We ran r2SCAN+rVV10 on AgIn₅Se₄S₄ in P4̄2m and found that its electron effective mass is 0.17 electron masses.

When Sr₃Os₂O₁₀ in C2/m is calculated with r²SCAN, the formation energy is -2.02 eV per atom.

When Pt₂Zn in P2/m is calculated with r²SCAN, the volume is 14.6 Å³ per atom.

We ran r²SCAN on RuSeS in Fdd2 and found that its electron effective mass is 0.60 electron masses.

In the lab, CaTiO3 (Pnma) shows a volume of 11.18 Å³/atom (298 K, diffraction). We ran r²SCAN on calcium titanate (CaTiO₃) in P4mm and found that its volume is 11.7 Å³ per atom.

We ran r²SCAN on Mg₃RhBi in Pm and found that its mean Bader basin volume (Mg) is 9.6 Å³, its mean Bader basin volume (Rh) is 35.9 Å³ and its mean Bader basin volume (Bi) is 41.6 Å³.

We ran r²SCAN on ZrNi2Ir in P4/mmm and found that its colour CIELAB (L*) is 83, its colour CIELAB (a*) is -1, its colour CIELAB (b*) is -3 and its colour CIELAB (C*) is 3.

We ran r2SCAN+rVV10 on C₈H₁₃Cl₂N₅O₄Zn in P1̄ and found that its electron mass (at 10° from a) is 11 m_e and its electron mass (at 7° from b) is 32 m_e.

We ran r²SCAN on NaSeF₅ in Pnma and found that its electron density of states mass is 10 m_e, its effective density of conduction states at 300 K is 8e+20 per cm³, its distance to the next conduction band is 0.00 eV, its hole mass is 11 m_e, its hole density of states mass is 18 m_e and its effective density of valence states at 300 K is 1.9e+21 per cm³.

When Ca₃MnN₄ in Pmn2₁ is calculated with r²SCAN, the calculated whole band gap of the insulating spin is 1.97 eV.

When Mg₂MnTaO₆ in P1 is calculated with r2SCAN+U, the hole mass (at 10° from the normal to the ac plane) is 1.1 m_e, the hole mass (at 6° from [10−1]) is 2.8 m_e and the hole mass (at 13° from [111]) is 5.4 m_e.

We ran r²SCAN on Hf₃Ti₂Sn₃ in P6₃/mcm and found that its mean interband ε2 from 800 to 2500 nm is 27.

When the 121Sb Mössbauer effect in Na₃CeSb₃Se₈ in R3̄m is calculated with r2SCAN+rVV10, the isomer shift against InSb (Sb) is -8.20 mm/s, the quadrupole coupling (Sb) is 0.89 mm/s, the field gradient Vzz (Sb) is -2.02 ×10²¹ V/m² and the field gradient's asymmetry (Sb) is 0.41.

When RbEuBeF6 in P21/m is calculated with r²SCAN, the electrons per atom (filled shells, F 2p) is 5.6 and the band centre from the valence band top (filled shells, F 2p) is -2.49 eV.

We ran r2SCAN+U+rVV10 on C4H20MnN4O18V6 in P-1 and found that its elastic constant (C11) is 66.8 GPa, its elastic constant (C12) is 18.0 GPa, its elastic constant (C13) is 30.4 GPa, its elastic constant (C22) is 43.9 GPa, its elastic constant (C23) is 20.4 GPa and its elastic constant (C33) is 86.2 GPa.

When BaMgCr₂O₈ in P3̄m1 is calculated with r²SCAN, the elastic constant (C11) is 118 GPa, the elastic constant (C12) is 57.3 GPa, the elastic constant (C13) is 39.6 GPa, the elastic constant (C33) is 85.3 GPa, the elastic constant (C44) is 29.4 GPa and the elastic constant (C14) is 10.0 GPa.